Calculated properties

1. Ge1 Pd1 Pt1 Si1 in Pmn2₁, uniaxial strain ε = -1% along [001]: DFT (PBE) maximum first-shell bond length around silicon 2.573 Å, mean lateral strain ε_lat 0.360 %
2. F1 H2 La1 in P6/mmm, -3% strain along the [11-20] axis, no transverse cell relaxation: DFT (PBEsol) mean NN distance 2.312 Å, shortest F–X distance (X in the first shell) 2.307 Å, maximum first-shell bond length around fluorine 2.307 Å
3. beta-Mg3As2 in P-3m1: DFT (PBEsol) atomic volume 21 Å³ per atom [experiment: Mg3As2 (Pn-3m): volume 22.70 Å³/atom (diffraction)]
4. S4 Sn1 W1 in Imma, under biaxial strain of -2% in the (001) plane: MACE-MPA-0 (machine-learned potential) strain energy Es 5.647 meV atom⁻¹, direction-averaged in-plane stress σip (positive for tension) -2.175 GPa